Q: What does HSE06 give for NbNiP (Pnma)?
A: The calculated band gap is 0.00 eV.

Task: estimate the G0W0 with spin-orbit coupling result for spinel magnesium scandium selenide.
Answer: calculated band gap 2.64 eV
In the lab, it shows an optical gap of 2.3 eV (a weak edge, below a stronger one near 2.8 eV, at 295 K, from a Tauc plot of absorption, on a powder).

Task: estimate the HSE06 result for C4H6O3 (P21/c).
Answer: calculated band gap 7.84 eV

Q: What does GW (G0W0 from r2SCAN) give for realgar (As4S4) (P21/c) (start: r²SCAN)?
A: The calculated band gap is 2.96 eV.
In the lab, it shows a band gap of 2.4 eV (α-realgar).

Q: What does HSE06 give for NaCN2H (Pbcm)?
A: The calculated band gap is 5.65 eV.

Task: estimate the an optimally tuned hybrid with spin-orbit coupling result for Mg2HgSe3 (Cmc2_1).
Answer: calculated band gap 2.86 eV

Q: What does HSE06 give for Nb(NS2)8(AsF6)7F6 (C2/m)?
A: The calculated band gap is 3.35 eV.

Q: What does r2SCAN+rVV10 give for NiRhSb6 (C2/m)?
A: The calculated band gap is 0.00 eV.

Task: estimate the r2SCAN result for Ti4CuGa5 (P4/mmm).
Answer: calculated band gap 0.00 eV

Task: estimate the HSE06 result for LaBi3Te6 (P21/m).
Answer: calculated band gap 1.12 eV

Q: What does r2SCAN give for Sr2Pd12Ga7 (P-6)?
A: The calculated band gap is 0.00 eV.

Q: What does DD-RSH-CAM give for sodium monosilicide (C2/c)?
A: The calculated band gap is 1.84 eV.

Q: What does HSEsol give for GaTaO3 (C2/m)?
A: The calculated band gap is 2.90 eV.

Task: estimate the HSE06 with spin-orbit coupling result for ScB3O6 (C2).
Answer: calculated band gap 6.21 eV

Task: estimate the HSE06 result for PbAs2O6 (P-31m).
Answer: calculated band gap 3.86 eV

Q: What does GW (G0W0 from r2SCAN) give for Gd2S3-type yttrium sesquioxide (Pnma) (start: r²SCAN)?
A: The calculated band gap is 4.82 eV.
When Y2O3 (Ia-3) is measured, the band gap is 5.6 eV (approximate value).